First-principles data

AlP₃N₄ (Pmm2, no. 25) / PBE+D3 / density of states within about 0.2 eV of the Fermi level: 0.261 states/eV per atom
Au₅Sb (R32, no. 155) / PW91 / density of states within about 0.2 eV of the Fermi level: 0.290 states/eV per atom
TiNb₂Si₆ (C222, no. 21) / PET-OMat-S (machine-learned potential) / volume: 14.6 Å³ per atom
Zn₃PSb (Pmm2, no. 25) / GGA-PBEsol / volume: 20.6 Å³ per atom
LaScAl₂O₆ (R32, no. 155) / r2SCAN meta-GGA / hole mass (harmonic mean over directions): 1.026 m_e
Cs₂LiInCl₆ (P4/mmm, no. 123), biaxially strained by +1.6% in the (001) plane / GGA-PBEsol / lattice constant a: 5.223 Å / lattice constant c: 10.41 Å / density: 3.511 g/cm³ / mean distance to the nearest neighbour: 2.710 Å / shortest distance from In to its first shell of neighbours: 2.392 Å / longest distance from In to its first shell of neighbours: 2.611 Å
V₃NiP₄O₁₆ (Pm, no. 6) / r2SCAN meta-GGA / largest spin moment on one atom: 1.850 μB
CaPbSn2O6 (P4/mmm), at 15 GPa / GGA-PBEsol / volume: 12.3 Å³ per atom
Ga₄As₃Sb (Cm, no. 8) / GGA-PBEsol / energy of formation: -0.23 eV per atom
GeSi3 (Pmn21), -1.5% biaxial strain in the (001) plane / GGA-PBEsol / longest distance from Ge to its first shell of neighbours: 2.388 Å / strain normal to the (001) plane: 1.176 %
cubic BAs (F-43m), +1.12% shear strain between [110] and [001] / GGA-PBEsol (remark: without LO-TO splitting) / top optical phonon: 697 cm⁻¹ [experiment: unstrained BAs (zinc blende, F-43m): highest zone-centre phonon = 698 cm⁻¹ (single crystal, 294 K, Raman spectroscopy)]
Cd₅S₃Se₂ (R3m, no. 160), biaxially strained by +2% in the (0001) plane / BLYP / computed smallest direct gap: 0.840 eV
Pb2STe (R3m) / LAK / computed band gap: 0.87 eV
rock-salt MgS (Fm-3m, no. 225), at a pressure of 10 GPa / GGA-PBEsol / volume: 15.9 Å³ per atom [experiment: MgS (Fm-3m) at ambient pressure: volume = 17.61 Å³/atom (diffraction)]
Cs2InBiBrCl5 (I4mm), -1.5% uniaxial strain along [001] / GGA-PBE / lattice constant a: 8.132 Å / lattice constant c: 11.65 Å / density: 3.651 g/cm³ / mean distance to the nearest neighbour: 2.981 Å / shortest distance from Bi to its first shell of neighbours: 2.730 Å / longest distance from Bi to its first shell of neighbours: 2.874 Å
WSiC₂ (P6₃mc, no. 186), biaxially strained by +1.5% in the (0001) plane / GGA-PBE (remark: without LO-TO splitting) / top optical phonon: 725 cm⁻¹